Simulation summary

Compound, Space group, Case, Theory, Remark, Result, measured
VZrTi₂Ge₂Si₆, "C222, no. 21", -, DFT (PBEsol), -, N(E) within ~0.4 eV of EF 0.346 states/eV per atom; excess enthalpy over a mechanical mixture of C222 TiVGeSi₃ and C222 TiZrGeSi₃ 11.29 meV atom⁻¹, -
Ba₂CaNBi, "P4/mmm, no. 123", -, rSCAN, doubtful: it includes the strain energy of another functional's geometry, excess enthalpy over a mechanical mixture of Pm3̄m Ba₃NBi and Pm3̄m Ca₃NBi 64.04 meV atom⁻¹, -
wurtzite boron nitride (112̄0), -, 12.7 Å film, HSE06@PBE, -, ionization potential 7.53 eV, -
Ge2SSe, P21/m, "sheet, 1 layer", rev-vdW-DF2, -, hole effective mass mh* harmonically averaged over directions 0.287 m_e, -
tetragonal molybdenum dioxide (001), -, 8.0 Å film, DFT (PBEsol), doubtful: it includes the strain energy of another functional's geometry, surface energy γ 1.13 J/m2, -
tin(II) fluoride (001), "P4₁2₁2, no. 92", 6.4 Å film, DFT (PBE), -, ionization potential 5.57 eV, -
Al2Ga4P3As3, P1, -, PBEsol+D3, doubtful, CBM effective mass 0.35 m_e, -
Zr₃GeO₈, "I4̄2m, no. 121", "Y substitutional on Zr (8-fold site), 1 in 6", DFT (PBE), doubtful, cell spin magnetic moment 0.160 μ_B; max. atomic spin moment ms 0.037 μ_B, -
CrB-type nickel monoboride (001), -, 7.4 Å film, DFT (PBEsol), -, surface energy γ 2.85 J/m2, -
CoPt2NiSi4, Pm, "Al substituting for Ni, 1 in 4", r2SCAN meta-GGA, -, lattice constant a 5.342 angstrom; b-axis lattice constant 3.459 angstrom; unit-cell parameter c 5.867 angstrom; average of the 10 shortest interatomic distances from the doping site 2.593 angstrom; relative change in mean atomic volume 1.843 %, -
Ba3HfTi2O9, Pmm2, -, HSE06 hybrid DFT, -, calculated largest eigenvalue gap in the neighborhood of the Fermi level 3.667 eV; calculated HOMO-LUMO gap 3.667 eV, -
Ga3Al4As7, Cm, "neutral As vacancy (site 1 of 7), 42-atom cell, from the pure elements", PET-OMat-S (machine-learned potential), -, defect formation energy 3.54 eV, -
Ga₃InN₄ (010), "Cm, no. 8", 4.9 Å film, optB86b-vdW, -, ionization potential 5.62 eV, -
TiSnS4, Imma, -, DFT (PBE), -, volume per atom 22.5 Å^3/atom, -
SnGe2Si3N8, Pm, -, PBE0, -, calculated largest eigenvalue gap in the neighborhood of the Fermi level 4.495 eV; calculated HOMO-LUMO gap 4.495 eV, -
AlCo₂Si₂ (0001), "P3̄m1, no. 164", 13.9 Å film, DFT (PBEsol), -, vacuum work function 5.01 eV, -
GaAlTe₂, -, 2D sheet, DFT-LDA, -, ionization potential 5.18 eV, -
Na4BaS2I2, P4/mmm, "Te substituting for I (4-fold site), 25% Te", DFT (PBE), -, cell spin magnetic moment 0.991 μ_B; max. atomic spin moment ms 0.264 μ_B, -
GeSi₃O₈, "C2/m, no. 12", "neutral Si vacancy defect (site 1 of 2), 36-atom cell, from the pure elements", SCAN, doubtful: it includes the strain energy of another functional's geometry, defect formation energy 15.37 eV, -
Pt2Pd2GeSn, Pmmm, "In substituting for Pd, 12.5% In", DFT (PBE), -, N(E) within ~0.4 eV of EF 0.339 states/eV per atom, -
CuCo₄, "Immm, no. 71", -, DFT (PBE), -, net magnetization 1.26 μB/atom, -
GaInTl₂Se₄, "I4̄2m, no. 121", -, DFT (PBEsol), -, volume per atom 26.3 Å^3/atom, -
AlBi₂TiO₆ (112̄0), "R3̄, no. 148", 8.3 Å film, r2SCAN meta-GGA, -, surface energy γ 0.78 J/m2, -
CdPb₄STe₄ (112̄0), "R3m, no. 160", 6.6 Å film, DFT-LDA, -, ionization potential 4.78 eV, -
InGaAlN3, P3m1, "Ge substituting for N (next to 1 Ga and 3 In), 1 in 18", DFT (PBEsol), -, lattice constant a 3.282 angstrom; unit-cell parameter c 16.54 angstrom; average of the 4 shortest interatomic distances from the doping site 2.408 angstrom; relative change in mean atomic volume 3.733 %, -
Cd4MgZn3Te8, I-4m2, -, PBE+rVV10L, -, CBM effective mass 0.08 m_e, -
ZnCaRbCsBr₆, "F4̄3m, no. 216", -, DFT (PBE), -, theoretical density 3.920 g/cc; average nearest-neighbor distance 2.931 angstrom; lattice constant a 11.08 angstrom; mean separation ⟨d⟩ between cesium and its 12 closest neighbors 3.920 angstrom; mean separation ⟨d⟩ between rubidium and its 12 closest neighbors 3.920 angstrom, -
InBAl2Sb4, Pmm2, -, DFT (PBEsol), -, N(E) within ~0.4 eV of EF 0.060 states/eV per atom, -
dibarium nitride, "R3̄m, no. 166", -, DFT (PBEsol), -, formation energy per atom -0.48 eV atom⁻¹, -
Ge5Si, Cm, "neutral Li interstitial, under +1.5% of biaxial strain in the (11-20) plane ({110} on the underlying cubic axes), 24-atom cell, Ge-rich", DFT (PBEsol), doubtful, defect formation energy -0.16 eV, -
SnTaS₄, "P2/m, no. 10", "2D sheet, 1 layer", DFT-LDA, -, vacuum work function 5.76 eV, -
InGaP2, Cm, "neutral Ga vacancy (site 1 of 3), 36-atom cell", HSE06 hybrid DFT, -, calculated largest eigenvalue gap in the neighborhood of the Fermi level 0.973 eV; max. atomic spin moment ms 0.296 μ_B, "undoped InGaP2 (alloy, F-43m): band gap 1.9 eV (295 K)"